Calculated properties

Experiment gives Ba2PCl (R-3m) a volume of 35.15 Å³/atom (diffraction). With r2SCAN+rVV10, we obtain for Ba2PCl (R-3m, No. 166) a V/N of 34.8 Å³/atom.
Measurements on MnSi (P213) find a volume of 11.82 Å³/atom (diffraction). Calculations on B20 MnSi (P213) with r²SCAN yield a V/N of 11.8 Å³/atom.